{"compound": "K3BO3", "space_group": "P6_3/m, hexagonal", "method": "DFT-PBEsol", "shear modulus (Hill average) [GPa]": 8.01, "Young's modulus (Hill average) [GPa]": 21.26, "elastic constant C11 [GPa]": 32.46, "elastic constant C12 [GPa]": 19.24, "elastic constant C13 [GPa]": 11.13}
{"compound": "LaLuScAu3", "space_group": "I4/mmm", "method": "MACE-MPA-0 (machine-learned potential)", "shear modulus (Hill average) [GPa]": 31.00, "Young's modulus (Hill average) [GPa]": 82.84, "elastic constant C11 [GPa]": 129.8, "elastic constant C12 [GPa]": 54.83, "elastic constant C13 [GPa]": 62.81, "elastic constant C33 [GPa]": 140.3}
{"compound": "Sn2GeSi", "space_group": "Pmm2", "method": "PET-OMat-S (machine-learned potential)", "shear modulus (Hill average) [GPa]": 28.43, "Young's modulus (Hill average) [GPa]": 71.25, "Poisson's ratio (Hill average)": 0.253, "Vickers hardness (empirical estimate) [GPa]": 4.293, "longitudinal speed of sound in a polycrystal [km/s]": 4.203, "transverse speed of sound in a polycrystal [km/s]": 2.417}
{"compound": "Al2Au3PdZr2", "space_group": "P3m1, trigonal", "method": "MACE-MPA-0 (machine-learned potential)", "shear modulus (Hill average) [GPa]": 55.24, "Young's modulus (Hill average) [GPa]": 145.6, "elastic constant C11 [GPa]": 202.6, "elastic constant C12 [GPa]": 111.6, "elastic constant C13 [GPa]": 77.49, "elastic constant C33 [GPa]": 262.2}
{"compound": "TiTlCsF6", "space_group": "P312, trigonal", "method": "PET-MAD-S 1.6 (machine-learned potential)", "shear modulus (Hill average) [GPa]": 6.33, "Young's modulus (Hill average) [GPa]": 16.96, "elastic constant C11 [GPa]": 39.72, "elastic constant C12 [GPa]": 30.11, "elastic constant C13 [GPa]": 10.90, "elastic constant C33 [GPa]": 13.85}
{"compound": "AlSi5Mo2Ru4", "space_group": "I4/mmm, tetragonal", "method": "PET-OMAD-S (machine-learned potential)", "shear modulus (Hill average) [GPa]": 90.41, "Young's modulus (Hill average) [GPa]": 239.9, "elastic constant C11 [GPa]": 346.3, "elastic constant C12 [GPa]": 189.7, "elastic constant C13 [GPa]": 160.4, "elastic constant C33 [GPa]": 365.4}
{"compound": "Pd2YLa", "space_group": "Fm-3m, cubic", "method": "PET-OMat-S (machine-learned potential)", "shear modulus (Hill average) [GPa]": 18.74, "Young's modulus (Hill average) [GPa]": 51.98, "elastic constant C11 [GPa]": 112.8, "elastic constant C12 [GPa]": 58.63, "elastic constant C44 [GPa]": 14.60, "Poisson's ratio (Hill average)": 0.387}
{"compound": "V2BaAs2O11", "space_group": "R-3m, rhombohedral", "method": "DFT-PBEsol", "shear modulus (Hill average) [GPa]": 48.39, "Young's modulus (Hill average) [GPa]": 121.8, "elastic constant C11 [GPa]": 202.0, "elastic constant C12 [GPa]": 96.83, "elastic constant C13 [GPa]": 36.88}
{"compound": "Sn4Sc7Zr", "space_group": "I-42m, tetragonal", "method": "PET-OMat-S (machine-learned potential)", "shear modulus (Hill average) [GPa]": 34.64, "Young's modulus (Hill average) [GPa]": 88.58, "elastic constant C11 [GPa]": 129.8, "elastic constant C12 [GPa]": 21.04, "elastic constant C13 [GPa]": 37.32, "elastic constant C33 [GPa]": 154.2}
{"compound": "Ga4BSb5", "space_group": "R3m, rhombohedral", "method": "SevenNet-0 (machine-learned potential)", "shear modulus (Hill average) [GPa]": 14.71, "Young's modulus (Hill average) [GPa]": 39.84, "elastic constant C11 [GPa]": 63.52, "elastic constant C12 [GPa]": 34.22, "elastic constant C13 [GPa]": 33.49, "elastic constant C33 [GPa]": 81.26}
{"compound": "Zn5NiO6", "space_group": "C2/m", "method": "DFT-PBEsol", "shear modulus (Hill average) [GPa]": 69.52, "Young's modulus (Hill average) [GPa]": 186.1, "largest spin moment on one atom [μB]": 1.530, "Poisson's ratio (Hill average)": 0.338, "longitudinal speed of sound in a polycrystal [km/s]": 6.387, "transverse speed of sound in a polycrystal [km/s]": 3.158}
{"compound": "AlGaInSb3", "space_group": "Cc, monoclinic", "method": "DFT-PBEsol", "shear modulus (Hill average) [GPa]": 26.61, "Young's modulus (Hill average) [GPa]": 67.67, "Poisson's ratio (Hill average)": 0.271, "Vickers hardness (empirical estimate) [GPa]": 4.019, "longitudinal speed of sound in a polycrystal [km/s]": 4.033}
{"compound": "Hf2Zr3Ga", "space_group": "P4/mmm", "method": "PET-OMat-S (machine-learned potential)", "shear modulus (Hill average) [GPa]": 36.76, "Young's modulus (Hill average) [GPa]": 97.40, "elastic constant C11 [GPa]": 137.7, "elastic constant C12 [GPa]": 51.75, "elastic constant C13 [GPa]": 84.04, "elastic constant C33 [GPa]": 122.7}
{"compound": "CdAg2SiSe4", "space_group": "I-42m, tetragonal", "method": "SevenNet-l3i5+D3(BJ) (machine-learned potential)", "shear modulus (Hill average) [GPa]": 9.13, "Young's modulus (Hill average) [GPa]": 25.93, "elastic constant C11 [GPa]": 61.88, "elastic constant C12 [GPa]": 52.62, "elastic constant C13 [GPa]": 48.58, "elastic constant C33 [GPa]": 64.85}
{"compound": "AlN (aluminium nitride)", "space_group": "Fm-3m, cubic", "method": "DFT-r2SCAN", "shear modulus (Hill average) [GPa]": 244.0, "Young's modulus (Hill average) [GPa]": 566.8, "elastic constant C11 [GPa]": 477.0, "elastic constant C12 [GPa]": 179.7, "elastic constant C44 [GPa]": 340.2, "Poisson's ratio (Hill average)": 0.161, "expt.": "AlN (P63mc): shear modulus = 135 GPa (isotropic average of measured elastic constants), Poisson's ratio = 0.25 (ceramic, hot-pressed); AlN (wurtzite, P63mc): Young's modulus = 300 GPa (ceramic)"}
{"compound": "Al5P2SbAs2", "space_group": "C2, monoclinic", "method": "GFN1-xTB (tight binding)", "shear modulus (Hill average) [GPa]": 30.97, "Young's modulus (Hill average) [GPa]": 80.99, "highest zone-centre vibration of the computed cell [cm⁻¹]": 416.1, "Poisson's ratio (Hill average)": 0.307, "Vickers hardness (empirical estimate) [GPa]": 4.676, "longitudinal speed of sound in a polycrystal [km/s]": 5.615}